First-principles data

r2SCAN, from the Fermi surface predicts that Ag<sub>2</sub>Ba<sub>3</sub>Ge<sub>2</sub>Te (R-3m) has an average Drude plasma frequency of 2.80 eV.
r2SCAN+rVV10, from the Fermi surface gives lanthanum monohydride (LaH) (R-3m) an average Drude plasma frequency of 3.13 eV.
r2SCAN+rVV10, from the Fermi surface gives the W-Ga compound W<sub>2</sub>Ga<sub>5</sub> (P4/mbm) an average Drude plasma frequency of 3.32 eV.
r2SCAN, from the Fermi surface predicts that PdTl2 (I4/mcm) has an average Drude plasma frequency of 5.10 eV.
r2SCAN+rVV10, from the Fermi surface gives low-temperature covellite (cupric sulfide) an average Drude plasma frequency of 3.45 eV. In experiments on CuS (P63/mmc), the plasma energy is 4.02 eV (nanostructure, Drude fit).
r2SCAN, from the Fermi surface gives the yttrium iridium germanide YIrGe (Pnma) an average Drude plasma frequency of 2.66 eV.
r2SCAN+rVV10, from the Fermi surface predicts that F<sub>2</sub>La<sub>3</sub>Si<sub>3</sub> (Cmcm) has an average Drude plasma frequency of 1.92 eV.
r2SCAN, from the Fermi surface gives Cu<sub>20</sub>Ge<sub>19</sub>O<sub>30</sub> (P2/m) an average Drude plasma frequency of 3.73 eV.